First-principles data

PBEsol run on Ga₂NP (R3m, No. 160), (112̄0) facet, 7.0 Å thick film finished: surface energy = 0.6 J/m2
r²SCAN run on BiSb₃Se₃Te₃ (Cm, No. 8), 2D form, 2-layer stack (remark: doubtful) finished: ionization energy = 5.4 eV
r²SCAN run on niobium finished: density of states within about 0.4 eV of the Fermi level = 1.356 states/eV per atom
PBEsol run on AuAgZn2 (Fm-3m), neutral Ag vacancy, 32-atom cell finished: density of states within about 0.4 eV of the Fermi level = 0.268 states/eV per atom
rSCAN run on rhombohedral antimony (R3̄m, No. 166), (0001) facet, 14.7 Å thick film (remark: doubtful: it includes the strain energy of another functional's geometry) finished: surface energy = 0.1 J/m2
PET-MAD-S 1.6 (machine-learned potential) run on GeSi7 (Fmm2) finished: volume = 20 Å³/atom
r²SCAN run on rock-salt SnSe (Fm-3m), Bi substituting for Sn, 25% Bi finished: calculated gap between filled and empty levels = 0.000 eV, calculated widest gap near the Fermi level = 0.315 eV; vs measured: undoped SnSe (orthorhombic GeS type, Pnma): band gap = 0.9 eV
WC run on Ta₂VNbO₁₀ (Amm2, No. 38) finished: mean electron mass = 1.13 m_e